We ran PBE on B2C2Cd3Sn3 in P-6m2, no. 187 (+1.6% (0001) biaxial strain) and found that its strain perpendicular to the (0001) plane is -1.319 %.
We ran LDA on GaInSe2 in R3m, no. 160 (-1% (0001) biaxial strain) and found that its calculated E_gap is 0.5 eV.
We ran WC on CNTaZr in P3m1, no. 156 and found that its calculated E_gap is 0.0 eV.
We ran PBEsol on GaLiO4Si in C2/m, no. 12 (under an applied pressure of 8 GPa) and found that its lowest zone-center optical phonon frequency (negative if imaginary) is 113.1 cm-1, its relative permittivity ε_r (electronic contribution, averaged over directions) is 3.417 and its orientationally averaged refractive index in the long-wavelength limit is 1.848.
When Pb2SSe in P3m1 is calculated with LDA+U (remark: doubtful), the V/N is 32 Å^3/atom.
When GeNiSi in F-43m (+1% biaxial strain in the (001) plane) is calculated with PBEsol, the density of states N(E) averaged over approximately E_F ± 0.2 eV is 0.333 states/eV per atom, the average v_F is 7.528 10⁵ m/s, the total energy per atom referenced to zero strain is 1.183 meV/atom and the mean in-plane normal stress in the tension-positive convention is 1.543 GPa.
In the lab, MgO2Zn (alloy, P63mc) shows a band gap of 4.5 eV (film). We ran PBE0@PBE on MgO2Zn in P3m1, no. 156 (-2% (10-10) biaxial strain) and found that its calculated smallest valence-to-conduction band gap at the same k-point is 5.036 eV.
We ran revPBE on GeSi3Ti2V2 in Pm, no. 6 and found that its density of states N(E) averaged over approximately E_F ± 0.2 eV is 0.694 states/eV per atom.
We ran r2SCAN on Cd2SSe in P4/mmm and found that its V/N is 22 Å^3/atom.
When AlPt3 in Pm-3m, no. 221 (uniaxial [110] strain of +3%) is calculated with PBEsol, the density of states N(E) averaged over approximately E_F ± 0.2 eV is 0.662 states/eV per atom, the average v_F is 3.829 10⁵ m/s, the total energy per atom referenced to zero strain is 10.04 meV/atom and the uniaxial stress (tension positive) is 7.064 GPa.
When CsRbZrF6 in P3m1 is calculated with PBEsol, the calculated density is 4.249 g/cm³, the average nearest-neighbor distance ⟨d_NN⟩ is 2.227 Å, the cell parameter a is 6.245 Å, the c-axis lattice parameter is 4.901 Å and the average nearest-neighbor distance at the 6-coordinate Zr site is 2.013 Å.
When L12 CuPt3 in Pm-3m is calculated with WC, the density of states N(E) averaged over approximately E_F ± 0.2 eV is 0.854 states/eV per atom.
When O5TaV in Pmc2_1, no. 26 (keeping the TaNbO5 lattice) is calculated with r2SCAN (remark: doubtful), the hole effective mass (harmonic mean over directions) is 4.681 mₑ.
We ran MACE-MPA-0 (machine-learned potential) on GeSi in Pnma, no. 62 (uniaxial [010] strain of +2%) and found that its V/N is 22 Å^3/atom.
We ran PBEsol on FeGeSi in Cmmm (-3% biaxial strain in the (001) plane) and found that its net magnetization is 0.3 μB/atom.
We ran PBE+D3 on BaI2Li4Se2 in P4/mmm, no. 123 and found that its V/N is 30 Å^3/atom.